Computed values

Crystal & Space group & System & Theory & Result & experimental value \\
\hline
Na2SnCl5F & Cm & - & r2SCAN+D3(BJ)-ATM & atomic volume 23.0 Å3/atom & - \\
trigonal zinc monosulfide & No. 156 & (10-10) in-plane biaxial strain of +2% & DD-r2SCANH & theoretical direct band gap 3.675 eV & unstrained ZnS (F-43m): band gap = 3.7 eV (295 K, optical transmission) \\